Crystal; Symmetry; Case; Functional; Remark; Result; experimental value
monoclinic SrSeO4; P2_1/c; -; vdW-DF-cx; -; volume 15 Å³/atom; volume 14.52 Å³/atom (diffraction)
C15 V2Zr; -; -; SCAN; -; net moment 0.3 μB/atom; -
monoclinic MoO2; P2_1/c; -; PET-OMATPES (a learned potential that was trained on r²SCAN), at its own relaxed structure and not DFT's; in space group P4_2/mnm; volume 11 Å³/atom; volume 10.96 Å³/atom (diffraction)
orthorhombic Mn3B4; Immm; -; B3LYP; -; energy of formation -0.1 eV/atom; formation enthalpy -236.4 kJ/mol (orthorhombic, 298 K)
cubic GdAs; Fm-3m; -; B3LYP; -; spin moment of Gd 7.03 μB; -
monoclinic Na2Zn3Se4O12; C2/c; -; HSE06; -; calculated least direct gap 5.31 eV; -
α-TeO2; -; geometry optimized with r2SCAN; r²SCANh; -; calculated least direct gap 4.17 eV; smallest direct gap 3.79 eV (alpha-TeO2 (paratellurite), powder, diffuse reflectance spectroscopy)
Os2RbO6 beta-pyrochlore; -; -; r²SCANh; -; energy of formation -1.3 eV/atom; -
tetragonal InTlSe2; -; -; LDA; -; energy of formation -0.5 eV/atom; -
MnAl2O4 spinel; Fd-3m; -; revTPSS; -; energy of formation -2.6 eV/atom; formation enthalpy -2100 kJ/mol (298 K)
monoclinic Pb2RbCl5; P2_1/c; structure from r2SCAN with the rVV10 vdW correction; DD-RSH-CAM with spin-orbit coupling; -; calculated band gap 5.1 eV; band gap 4.83 eV (monoclinic)
orthorhombic HgGdCsSe3; Cmcm; -; LAK; -; energy of formation -1.3 eV/atom; -
quartz-type GaAsO4; -; -; revPBE+D3; -; bulk modulus 38 GPa; -
monoclinic GaCl3; C2/m; -; PET-OMATPES (a learned potential that was trained on r²SCAN), at its own relaxed structure and not DFT's; -; volume 31 Å³/atom; volume 29.31 Å³/atom (diffraction)
tetragonal In5RhCe; P4/mmm; -; rVV10; -; net moment 0.1 μB/atom; -
D023 HfAl3; I4/mmm; -; PBE; -; volume 17 Å³/atom; -
L12 Pt3Sc; -; -; LAK; -; volume 16 Å³/atom; volume 15.50 Å³/atom (diffraction)
Be2SiO4; R-3; -; LDA; -; static permittivity 6; static permittivity 6.22
monazite-type CePO4; -; -; vdW-DF-cx; -; "lattice constant a 6.449 Å; lattice constant b 7.011 Å; lattice constant c 8.196 Å; cell angle β 126.41 degrees"; b = 7.016 Å (diffraction, on the paper's own axes)
orthorhombic Al2Fe3Si4; Cmcm; -; LAK; -; spin moment of Fe 1.40 μB; -
tetragonal Hg6Cs2S7; P4_2nm; structure from r2SCAN with the rVV10 vdW correction; LC-ωPBE; -; calculated least direct gap 6.15 eV; band gap 1.63 eV (single crystal, direct, undoped)
tetragonal Ag2Gd; I4/mmm; -; PBEsol; -; volume 21 Å³/atom; volume 21.84 Å³/atom (diffraction)
Rb2CuVS4; Fddd; on the r2SCAN+rVV10 structure; B3LYP; -; calculated band gap 2.7 eV; -
TiAl3-type Pd3Ta; -; -; LAK; -; volume 16 Å³/atom; volume 15.01 Å³/atom (diffraction)
SrFe2As2; I4/mmm; -; revTPSS; -; calculated band gap 0.0 eV; -
MnSiO3 clinopyroxene; -; -; vdW-DF3-opt2; -; spin moment of Mn 4.05 μB; -
orthorhombic Nb2CoO6; Pbcn; -; r²SCANh; -; energy of formation -2.6 eV/atom; -
tetragonal Ti2Sm2O5S2; I4/mmm; -; HSE06; 4f levels left out; calculated least direct gap 1.99 eV; band gap 2.13 eV
TlAsSe2; P21/c; -; HSE06, corrected for spin-orbit coupling; it relaxed far from the starting structure; calculated least direct gap 1.75 eV; -
hexagonal TiB2; -; -; PBE+D3; -; volume 8 Å³/atom; volume 8.55 Å³/atom (diffraction)
K2CrO4; Pnma; -; r²SCAN+D4; -; calculated band gap 3.3 eV; -
scheelite WSrO4; I4_1/a; -; PBE; without LO-TO splitting; top optical phonon 899 cm-1; highest zone-centre phonon 921 cm⁻¹ (room-temperature Raman scattering)